Computed values

In2Al2N3Sb in #5 by DFT-PBEsol → E_form -0.28 eV/atom
wurtzite ZnSe, biaxially strained by -3% in the (10-10) plane by PBEsol+D3(BJ) (remark: without LO-TO splitting) → highest Γ-point phonon frequency 246 cm-1 [lab value: unstrained ZnSe (zinc blende, F-43m): highest zone-centre phonon = 205 cm⁻¹ (powder, 300 K, Raman scattering)]